ZrSi (P21/c), no spin
functional: DFT-r2SCAN
V/N: 19 Å3/atom
expt.: ZrSi (Cmcm): volume 17.49 Å³/atom (diffraction)

ThCr2Si2-type Ir2YSi2 (001), slab: large
functional: DFT-r2SCAN
r²SCAN adsorption energy of CO: -1.86 eV

rhombohedral Ta4Ag2O11 (#167)
functional: DFT-HSE06
net magnetic moment μ: 0.0 Bohr magnetons per atom

monoclinic NbScSi2 (#11)
functional: DFT-r2SCAN
B_0: 148 GPa

tetragonal Pd5Nb5Te2 (#115)
functional: DFT-r2SCAN
shear modulus μ: 31 GPa
elastic modulus (E): 78 GPa

H-type La2Si2O7
functional: HSE06, of the electrons alone, at long wavelengths
index of refraction (n): 1.809
Δn: 0.033
expt.: La2Si2O7 (phase not stated): refractive index 1.762 (at 589 nm, greatest principal value)

orthorhombic TiP2 (210) (#62)
functional: DFT-r2SCAN
surface energy: 1.1 J/m2

orthorhombic CaGe2O5
functional: HSE06, of the electrons alone, at long wavelengths
Δn: 0.088
index of refraction (n): 1.865

monoclinic RuMg2Cl6 (#12)
functional: r2SCANh
calculated smallest valence-to-conduction band separation at the same k-point: 3.27 eV
calculated energy gap including spin-orbit interaction: 3.22 eV
calculated density: 2.99 g/cc
formation energy with respect to competing phases: 15 meV atom⁻¹

orthorhombic CoFeTi (#74)
functional: r2SCAN, from the Fermi surface
average plasma frequency: 3.68 eV

Cs2K2PdTe2Cl2 (Pbam)
functional: r2SCAN+rVV10
calculated density: 4.36 g/cc
formation energy with respect to competing phases: 20 meV atom⁻¹
crystal binding energy relative to isolated atoms: 3.26 eV/atom

orthorhombic IrSrSb (#62)
functional: r2SCAN+rVV10
calculated density: 9.62 g/cc
formation energy with respect to competing phases: 128 meV atom⁻¹
crystal binding energy relative to isolated atoms: 4.78 eV/atom
N(E_F): 0.53 per eV per atom

cubic WNiSrBaO6 (110) (#216)
functional: DFT-r2SCAN
ionization energy: 5.6 eV

tetragonal V2Ta9S2 (#139)
functional: DFT-r2SCAN
net magnetic moment μ: 0.0 Bohr magnetons per atom

monoclinic FeMoAs2 (#11)
functional: DFT-r2SCAN
E_form: -0.2 eV/atom

hexagonal Nd3LiSiS7 (10-10) (#173), another cut of the same face
functional: DFT-r2SCAN
surface energy: 0.7 J/m2